Q: What does r2SCAN+rVV10 give for K2PdSe2 (Immm)?
A: The computed bandgap energy is 1.0 eV.

Task: estimate the G0W0 with spin-orbit coupling result for Bi2OS2 (P4/nmm).
Answer: computed bandgap energy 0.8 eV
In experiments on it, the optical gap is 0.99 eV (from a Tauc plot that assumes a direct transition, at an unstated temperature, by diffuse reflectance, on a powder).

Task: estimate the DFT-HSE06 result for monoclinic Sr₂ZrSnO₆ (P2₁/c).
Answer: computed bandgap energy 5.9 eV

Q: What does DFT-r2SCAN give for rhombohedral SiB₆ (R-3m)?
A: The computed bandgap energy is 0.4 eV.
Experimentally, SiB6 (Pnnm) has a band gap of 0.5 eV (approximate).

Task: estimate the DFT-HSE06 result for Zn2SnSiN4 (Pmn21).
Answer: computed bandgap energy 2.6 eV

Task: estimate the DFT-r2SCAN result for orthorhombic Ti₂NbAl₃ (Cmmm).
Answer: computed bandgap energy 0.0 eV

Task: estimate the DFT-r2SCAN result for TbNiB (P4/nmm) (remark: 4f levels left out).
Answer: computed bandgap energy 0.0 eV

Task: estimate the r2SCAN+rVV10 result for tetragonal CoZrSe (P4/nmm) (spin-paired calculation).
Answer: computed bandgap energy 0.0 eV

Q: What does DFT-r2SCAN give for rhombohedral ScTiC (R-3m)?
A: The computed bandgap energy is 0.0 eV.

Q: What does DFT-r2SCAN give for hexagonal CsZr₈Se₉ (P-6m2)?
A: The computed bandgap energy is 0.0 eV.

Task: estimate the DFT-r2SCAN result for orthorhombic Ta₇PtB₈ (Pmmm).
Answer: computed bandgap energy 0.0 eV

Task: estimate the DFT-r2SCAN result for monoclinic Fe₂Al₂Ge (C2/m).
Answer: computed bandgap energy 0.0 eV

Task: estimate the HSEsol result for triclinic Ag₈In₈SbTe₇S₇At (P1).
Answer: computed bandgap energy 0.8 eV

Q: What does DFT-r2SCAN give for monoclinic Zr₂(CN₂)N₂ (P2₁/c)?
A: The computed bandgap energy is 2.4 eV.

Task: estimate the DFT-r2SCAN result for triclinic Zn₁₈GaZr₂₀N₄₀ (P1).
Answer: computed bandgap energy 0.0 eV

Task: estimate the G0W0 with spin-orbit coupling result for trigonal HfGe₂O₆ (P-31m).
Answer: computed bandgap energy 6.4 eV

Q: What does G0W0 with spin-orbit coupling give for hexagonal NaTaSe₂ (P-6m2)?
A: The computed bandgap energy is 0.8 eV.

Task: estimate the DFT-r2SCAN result for orthorhombic Y₂BiInO₇ (C222₁).
Answer: computed bandgap energy 1.6 eV

Q: What does HSE06+D3 give for triclinic Au₄PaSb₃P₈F₄₈ (P-1)?
A: The computed bandgap energy is 5.0 eV.

Task: estimate the r2SCAN+U result for triclinic Ba₃ZnV₄(PO₄)₈ (P1).
Answer: computed bandgap energy 1.3 eV

Task: estimate the DFT-HSE06 result for Na6LiAl3Ge2O12 (P2/m).
Answer: computed bandgap energy 5.5 eV

Q: What does DD-r2SCANH with spin-orbit coupling give for triclinic Si₃₉BC₃₉As (P1)?
A: The computed bandgap energy is 3.2 eV.

Task: estimate the DFT-HSE06 result for KGdO2 (R-3m).
Answer: computed bandgap energy 5.4 eV

Task: estimate the HSEsol result for hexagonal HgOS (P6₃).
Answer: computed bandgap energy 1.2 eV